Calculated properties

r2SCAN+rVV10 gives PtC in P3 (remark: the magnetic order is undecided) a largest atomic moment of 0.33 μB, a magnetisation of 0.04 T, a size of the spin polarisation at Fermi level of 3 % and a lead of parallel spins over the best other order of 0.0 meV per magnetic atom.

r2SCAN predicts that trigonal SnGeC in P-3, no. 147 has a largest atomic moment of 0.16 μB, a magnetisation of 0.00 T, a size of the spin polarisation at Fermi level of 0.00 % and a lead of parallel spins over the best other order of -7 meV per magnetic atom.

r2SCAN predicts that monoclinic RuTi2Si in Cm, no. 8 has a largest atomic moment of 0.32 μB, a magnetisation of 0.01 T and a size of the spin polarisation at Fermi level of 9 %.

Experiment gives FeCsO2 (Pbca) an ordered moment of 3.9 μB (for Fe, neutron powder diffraction). r2SCAN gives tetragonal FeCsO2 in I-42d, no. 122 a largest atomic moment of 3.48 μB, a magnetisation of 0.00 T and a lead of parallel spins over the best other order of -487.5 meV per magnetic atom.

r2SCAN gives tetragonal GaFeMg in P4122, no. 91 a largest atomic moment of 2.54 μB, a magnetisation of 0.00 T, a size of the spin polarisation at Fermi level of 0.00 % and a lead of parallel spins over the best other order of -72 meV per magnetic atom.

r2SCAN predicts that cubic Sc4Si in Fm-3m, no. 225 has a largest atomic moment of 1.06 μB, a magnetisation of 0.33 T and a size of the spin polarisation at Fermi level of 32 %.

r2SCAN+rVV10 gives CoRuWTe6 in P-1 (remark: the magnetic order is undecided) a largest atomic moment of 1.11 μB, a magnetisation of 0.06 T, a size of the spin polarisation at Fermi level of 74 % and a lead of parallel spins over the best other order of 0.0 meV per magnetic atom.

r2SCAN predicts that Ba2HfIrO6 in P-3m1 has a largest atomic moment of 0.50 μB, a magnetisation of 0.08 T, a size of the spin polarisation at Fermi level of 100 % and a lead of parallel spins over the best other order of 14 meV per magnetic atom.

r2SCAN gives orthorhombic Cu3SiO5 in Pmn21, no. 31 a largest atomic moment of 0.65 μB and a magnetisation of 0.00 T.

r2SCAN+U predicts that monoclinic copper titanate in Cc, no. 9 has a largest atomic moment of 0.70 μB, a magnetisation of 0.00 T and a lead of parallel spins over the best other order of -8 meV per magnetic atom.

r2SCAN+U gives tetragonal W2Nb2Cr5O18 in P42nm, no. 102 a largest atomic moment of 2.48 μB, a magnetisation of 0.16 T and a lead of parallel spins over the best other order of -7 meV per magnetic atom.

r2SCAN predicts that orthorhombic CuLa2SrO5 in Pnnm, no. 58 has a largest atomic moment of 0.46 μB, a magnetisation of 0.00 T and a lead of parallel spins over the best other order of -74 meV per magnetic atom.

HSE06 predicts that triclinic MnCs4As2S8 in P-1, no. 2 has a largest atomic moment of 4.48 μB, a magnetisation of 0.00 T and a lead of parallel spins over the best other order of -4 meV per magnetic atom.

r2SCAN gives triclinic GeRuSiO6 in P1, no. 1 a largest atomic moment of 1.23 μB and a size of the spin polarisation at Fermi level of 8 %.

r2SCAN+U gives monoclinic InCoCeCl6 in Pc, no. 7 a largest atomic moment of 2.69 μB and a magnetisation of 0.00 T.

r2SCAN predicts that CaMnHf2Se6 in P2/m has a largest atomic moment of 4.43 μB, a magnetisation of 0.00 T and a lead of parallel spins over the best other order of -11 meV per magnetic atom.